- PbSbS2Br (space group C2/m, #12): PBEsol (remark: doubtful) direction-averaged optical dielectric constant 10.55, orientationally averaged refractive index in the long-wavelength limit 3.248
- anatase (TiO2), +1.5% shear strain between [110] and [001]: PBEsol direction-averaged optical dielectric constant 6.716, orientationally averaged refractive index in the long-wavelength limit 2.591; vs experiment: unstrained TiO2 (anatase, I41/amd): electronic permittivity = 6.25 (single crystal, from square of refractive index), refractive index = 2.55 (in air)
- In2ScN3 (space group P3m1, #156): PBEsol (remark: doubtful) direction-averaged optical dielectric constant 8.496
- AlGaN2 (space group P3m1, #156): LDA direction-averaged optical dielectric constant 5.097, orientationally averaged refractive index in the long-wavelength limit 2.258, extraordinary minus ordinary refractive index 0.036; vs experiment: Al0.5Ga0.5N (alloy, P63mc): electronic permittivity = 4.4 (film, in the basal plane, infrared ellipsometry)
- Si5C4Ge (space group I-4, #82): PBE (remark: doubtful) direction-averaged optical dielectric constant 9.725, orientationally averaged refractive index in the long-wavelength limit 3.118
- InAlN2 (space group Cm, #8): PBEsol (remark: doubtful) direction-averaged optical dielectric constant 6.188, orientationally averaged refractive index in the long-wavelength limit 2.488
- MgCd2SeTe2 (space group Cm), -1.5% uniaxial strain along [010]: PBEsol (remark: doubtful) direction-averaged optical dielectric constant 7.302, orientationally averaged refractive index in the long-wavelength limit 2.702
- 3C-GaP: LDA direction-averaged optical dielectric constant 10.65, orientationally averaged refractive index in the long-wavelength limit 3.264, extraordinary minus ordinary refractive index 0.000; vs experiment: electronic permittivity = 9.11 (300 K), refractive index = 3.45 (at 560 nm)
- cubic CdCsCl3: PBE direction-averaged optical dielectric constant 3.485, orientationally averaged refractive index in the long-wavelength limit 1.867, extraordinary minus ordinary refractive index 0.000; vs experiment: CdCsCl3 (P63/mmc): refractive index = 1.737 (at 589 nm, in the basal plane, grain immersion in white light)
- B2 CsCl: PBEsol direction-averaged optical dielectric constant 2.974; vs experiment: electronic permittivity = 2.6 (table mostly at 300 K)
- SnZrSrBaO6 (space group P4_2/mmc, #131): PBEsol direction-averaged optical dielectric constant 4.513, orientationally averaged refractive index in the long-wavelength limit 2.124, extraordinary minus ordinary refractive index 0.001
- Mg2SSe (space group P-4m2, #115), +1% biaxial strain in the (001) plane: LDA direction-averaged optical dielectric constant 4.473, orientationally averaged refractive index in the long-wavelength limit 2.115, extraordinary minus ordinary refractive index 0.000
- MgZn3O4 (space group P3m1), +2.4% biaxial strain in the (0001) plane: PBE (remark: doubtful) direction-averaged optical dielectric constant 4.461, orientationally averaged refractive index in the long-wavelength limit 2.112
- HgCdBr2I2 (space group P-4m2, #115), +3% biaxial strain in the (001) plane: PBE+D3(BJ) (remark: doubtful) direction-averaged optical dielectric constant 5.144
- tetragonal ZrOS, +1% biaxial strain in the (001) plane: PBE (remark: doubtful) direction-averaged optical dielectric constant 10.27, orientationally averaged refractive index in the long-wavelength limit 3.205
- Sr2OSe (space group R-3m), on the lattice of Sr2OTe: PBE direction-averaged optical dielectric constant 4.784
- ScInN2 (space group P4/mmm): PBEsol (remark: doubtful) direction-averaged optical dielectric constant 11.08
- Ba2ScTaO6 (space group P4/mmm), +1% uniaxial strain along [100]: PBEsol (remark: doubtful) direction-averaged optical dielectric constant 5.165, orientationally averaged refractive index in the long-wavelength limit 2.273
- BAl2PAs2 (space group Imm2, #44): PBE (remark: doubtful) direction-averaged optical dielectric constant 10.36, orientationally averaged refractive index in the long-wavelength limit 3.219
- Al2GaAs3 (space group P3m1, #156): PBEsol (remark: doubtful) direction-averaged optical dielectric constant 10.82, orientationally averaged refractive index in the long-wavelength limit 3.289
- zinc-blende InP: PBE+D3 (remark: doubtful) direction-averaged optical dielectric constant 12.16, orientationally averaged refractive index in the long-wavelength limit 3.488; vs experiment: electronic permittivity = 9.52 (300 K), refractive index = 3.5 (at 920 nm)
- Sb2Te2ClI (space group P3m1, #156): PBE+D3(BJ) (remark: doubtful) direction-averaged optical dielectric constant 12.85, orientationally averaged refractive index in the long-wavelength limit 3.585
- ZrSiC2 (space group R3m, #160), +2.4% biaxial strain in the (0001) plane: PBEsol (remark: doubtful) direction-averaged optical dielectric constant 13.99, orientationally averaged refractive index in the long-wavelength limit 3.740
- TaLiO3 (space group P4/mbm, #127): PBE direction-averaged optical dielectric constant 5.401, orientationally averaged refractive index in the long-wavelength limit 2.324, extraordinary minus ordinary refractive index 0.000; vs experiment: TaLiO3 (R3c): electronic permittivity = 4.75 (single crystal, at 500 nm, along c, square of index near 500 nm, not long-wavelength limit), refractive index = 2.175 (single crystal, at 589 nm), size of the birefringence = 0.002 (stoichiometric composition)
- zinc-blende AlAs (space group F-43m): PBE direction-averaged optical dielectric constant 9.534, orientationally averaged refractive index in the long-wavelength limit 3.088, extraordinary minus ordinary refractive index 0.000; vs experiment: electronic permittivity = 8.2 (zinc-blende), refractive index = 3.2 (300 K)
- cubic BAs: PBEsol direction-averaged optical dielectric constant 9.867, orientationally averaged refractive index in the long-wavelength limit 3.141, extraordinary minus ordinary refractive index 0.000; vs experiment: refractive index = 3.02 (single crystal, at 778 nm, Brewster angle)
- InGa3N4 (space group Pm), +1% uniaxial strain along [010]: PBE (remark: doubtful) direction-averaged optical dielectric constant 7.731, orientationally averaged refractive index in the long-wavelength limit 2.780
- GaAlAs2 (space group P3m1): PBE (remark: doubtful) direction-averaged optical dielectric constant 12.24, orientationally averaged refractive index in the long-wavelength limit 3.499
- CaSe (space group Fm-3m, #225): LDA direction-averaged optical dielectric constant 6.028, orientationally averaged refractive index in the long-wavelength limit 2.455, extraordinary minus ordinary refractive index 0.000; vs experiment: electronic permittivity = 5.04 (rock-salt), refractive index = 2.274 (B1, at 589 nm)
- HfZrO4 (space group P-4m2), -3% biaxial strain in the (100) plane: r²SCAN direction-averaged optical dielectric constant 4.968, orientationally averaged refractive index in the long-wavelength limit 2.229
- α-cristobalite GeO2 (space group P4_12_12, #92): PBEsol direction-averaged optical dielectric constant 2.959, orientationally averaged refractive index in the long-wavelength limit 1.720, extraordinary minus ordinary refractive index -0.008; vs experiment: GeO2 (P42/mnm): electronic permittivity = 4.4 (along c); GeO2 (hexagonal, P3121): size of the birefringence = 0.04; GeO2 (quartz, P3121): refractive index = 1.735
- chalcopyrite BeSiAs2: PBEsol (remark: doubtful) direction-averaged optical dielectric constant 10.98, orientationally averaged refractive index in the long-wavelength limit 3.314